Simulation summary

With PET-OMAD-S (machine-learned potential), we obtain for orthorhombic HfO$_{2}$ in Pca2$_{1}$ (under biaxial strain of -1% in the (100) plane) a mean atomic volume of 10.8 Å3/atom. Experimentally, unstrained HfO2 (P21/c) has a volume of 11.53 Å³/atom (diffraction).